Simulation summary

Crystal & Space group & Case & Functional & Remark & Result & experiment \\
\hline
AuLa & Pnma & - & PET-OMat (a learned potential that was trained on PBE), at its own relaxed structure and not DFT's & - & volume per atom 27.9 Å³/atom & - \\
fluorite-type lead fluoride & - & - & vdW-DF-cx & without LO-TO splitting & highest-frequency Γ mode without LO–TO splitting 250 1/cm & highest zone-centre phonon 257 cm⁻¹ (300 K, Raman scattering) \\
lithium metagermanate & Cmc2₁ & - & RPBE & - & ε_inf 2.97 & - \\
orthorhombic bismuth sulfide & - & - & optB86b-vdW, under hydrostatic pressure & - & bulk modulus 36 GPa & bulk modulus 36.6 GPa (pressure-volume equation of state) \\
HgSb4S8 & C2/c & on the r2SCAN+rVV10 structure & G0W0 from r²SCAN & - & calculated band-gap energy 1.76 eV & band gap 1.68 eV (powder, diffuse reflectance absorption edge) \\
AlC₃Ta₄ MAX phase & - & - & revPBE+D3 & - & C33 405 GPa; C44 200 GPa; C66 154 GPa & - \\
AgIn₃K₂Se₆ & C2/c & - & AM05 & - & E_form -0.73 eV/atom & - \\
RhSn₂ & I4/mcm & - & DFT (PBE) & - & volume per atom 20.2 Å³/atom & volume 19.25 Å³/atom (diffraction) \\
cesium lithium sulfate & Pnma & - & DFT (PBEsol) & - & E_form -1.98 eV/atom & - \\
terbium nitride & Fm3̄m & - & AM05 & - & isotropic shear modulus 128 GPa; E_iso 307 GPa; Poisson's ratio of a randomly oriented polycrystal 0.200; C11 358 GPa; C12 76.9 GPa; C13 76.9 GPa & - \\
Heusler AlHfNi₂ & - & - & r²SCAN+rVV10 & - & cohesive energy 5.70 eV/atom & - \\
LiAlSi2O6 & C2/c & - & BLYP & - & isotropic shear modulus 66.8 GPa; E_iso 169 GPa; Poisson's ratio of a randomly oriented polycrystal 0.263; C11 189 GPa; C12 68.2 GPa; C13 96.3 GPa & shear modulus 72 GPa (spodumene, single crystal, 298 K, isotropic average), Poisson's ratio 0.26 (spodumene, isotropic Voigt-Reuss-Hill average from single-crystal elastic constants); LiAlSi2O6 (keatite type, P41212): Young's modulus 118 GPa (ceramic) \\
AsCs₃Nb₂Se₁₁ & Cc & - & r²SCAN-L & - & E_form -0.88 eV/atom & - \\
tetragonal Br₅CsPb₂ & - & - & RPBE & from a calculation that gave no moduli & C11 8.4 GPa; C12 8.3 GPa; C13 2.2 GPa; C33 10.0 GPa; C44 2.9 GPa; C66 7.7 GPa & - \\
Cu₂Y & Imma & - & LAK & - & C33 108 GPa; C44 13.8 GPa; C66 9.1 GPa & - \\
rock salt barium oxide & Fm3̄m & - & PBE0 & - & calculated band-gap energy 4.03 eV & band gap 4.2 eV (single crystal) \\
zinc blende aluminum arsenide & F4̄3m & - & PBE0 & - & unit-cell edge length a 5.681 Å & a = 5.661 Å (zincblende, 298 K) \\
La₂S₅Zr & Pnma & - & BLYP & - & E_form -2.04 eV/atom & - \\
Cl₅Pb₂Rb & P2₁/c & r2SCAN+rVV10 optimized structure & PBE0 & - & calculated direct band gap 5.43 eV & band gap 4.83 eV (monoclinic) \\
dithallium tritelluride & Cc & - & B3LYP & it relaxed far from the starting structure & calculated band-gap energy 1.72 eV & Tl2Te3 (C2/c): band gap 0.7 eV \\
GeLi₂PbS₄ & I4̄2m & at the r2SCAN geometry & G0W0 from r²SCAN, plus r²SCAN's shift by spin-orbit coupling & - & calculated direct band gap 2.75 eV & - \\
InPS4 & I-4 & on the r2SCAN structure & r²SCAN0 & - & calculated direct band gap 4.58 eV & band gap 3.44 eV \\
Ag₂Lu & I4/mmm & - & r²SCAN0 & - & unit-cell edge length a 3.635 Å; unit cell dimension c 9.172 Å & a = 3.628, c = 9.113 Å (MoSi2 type) \\
orthorhombic zinc silicon nitride & Pna2₁ & - & AM05 & - & E_form -0.82 eV/atom & - \\